Computed values

WZr2Ge2 (P4/mbm) by LDA+SOC -> volume 17.0 Å³/atom
Kr (krypton) (Fm-3m), under 4 GPa pressure by rVV10 -> volume 31.8 Å³/atom
Ba2CoWO6 (Fm-3m) by PET-OMat-S (machine-learned potential) -> volume 13.9 Å³/atom; vs lab value: volume = 13.30 Å³/atom (diffraction)
In5MgO8 (F-43m) by PBEsol -> volume 13.5 Å³/atom
Ni2Co3Ru5 (Amm2), Amm2 order with 40% unlike pairs by MACE-MPA-0 (machine-learned potential) -> volume 12.6 Å³/atom
ZnAg2IrSc4 (R-3m) by HSE06 -> volume 18.9 Å³/atom
AuFe (R-3m) by PBEsol -> volume 14.5 Å³/atom
Ti4SnSiC2 (P-6m2), -1% uniaxial strain along [11-20] by r2SCAN -> volume 13.8 Å³/atom
cubic calcium titanium trioxide (Pm-3m) by rigid-ion Morse (force field) -> volume 11.4 Å³/atom; vs lab value: CaTiO3 (Pnma): volume = 11.17 Å³/atom (298 K, diffraction)
CaMgPd2Si2 (P-3m1), -0.5% uniaxial strain along [11-20] by PBEsol -> volume 17.8 Å³/atom
Ir2MoCr (P2/m) by OFR2 -> volume 13.7 Å³/atom
C20H17ClN2O4 (P1), under 2 GPa pressure by HSE06+D3 -> volume 8.8 Å³/atom; vs lab value: C20H17ClN2O4 (P1) at ambient pressure: volume = 10.29 Å³/atom (296 K, diffraction)
IrTa (Pm-3m) by SCAN -> volume 15.8 Å³/atom; vs lab value: IrTa (Pmma): volume = 15.47 Å³/atom (diffraction)
C3FBrTe3 (P21/c), under 4 GPa pressure by r2SCAN+D3(BJ) -> volume 20.5 Å³/atom
CoNi3SiGe (P3m1), at 6 GPa by r2SCAN -> volume 10.7 Å³/atom
C10HgMn2O10 (P-1), (010) biaxial strain, ε = +1.5% by rVV10 -> volume 15.6 Å³/atom; vs lab value: unstrained C10HgMn2O10 (P-1): volume = 16.19 Å³/atom (diffraction)
SnTe2 (tin ditelluride) (R-3m), under 2 GPa pressure by vdW-DF2 -> volume 35.5 Å³/atom
HfSn3S3Se5 (P3m1), (0001) biaxial strain, ε = +2% by rev-vdW-DF2 -> volume 25.3 Å³/atom
BiCuEu (P63/mmc) by PBEsol -> volume 24.5 Å³/atom
C11H8BrN3O (P-1), under 2 GPa pressure by r2SCAN+D3(BJ) -> volume 9.4 Å³/atom; vs lab value: C11H8BrN3O (P-1) at ambient pressure: volume = 10.80 Å³/atom (173 K, diffraction)
WSSe (P3m1) by GFN1-xTB (tight binding) (remark: doubtful: it relaxed to a cell whose proportions differ from the given one's by over 8%) -> volume 17.8 Å³/atom
AgPSe (Pnma), (001) biaxial strain, ε = +1.6% by MACE-MPA-0 (machine-learned potential) -> volume 23.5 Å³/atom
CuCo (P-3m1) by PBEsol -> volume 10.8 Å³/atom
C16H4Cl4N4 (P-1), +0.5% biaxial strain in the (001) plane by HSE06+D3(BJ) -> volume 12.8 Å³/atom; vs lab value: unstrained C16H4Cl4N4 (P-1): volume = 12.89 Å³/atom (296 K, diffraction)
WCu6Ti5 (Cmmm) by HSE06 -> volume 14.3 Å³/atom
NbNi2Fe (P4/mmm) by PBEsol -> volume 12.4 Å³/atom
CaYAg2Ga4 (Amm2), -1.5% uniaxial strain along [100] by PBEsol -> volume 18.9 Å³/atom
IrCo3Fe2Ti6 (I4mm), (110) biaxial strain, ε = -1.5% by MACE-MPA-0 (machine-learned potential) -> volume 13.4 Å³/atom
C6H4Br2O2S (Pc), (001) biaxial strain, ε = +1% by r2SCAN+D3(BJ) -> volume 13.7 Å³/atom
Ga4Si2TeSe (I-4) by HSE06 -> volume 24.6 Å³/atom
Cu2Hf (I4/mmm) by PET-OMAD-S (machine-learned potential) -> volume 14.6 Å³/atom
PdFe3Ir3 (Cmcm), under 9 GPa pressure by r2SCAN -> volume 13.1 Å³/atom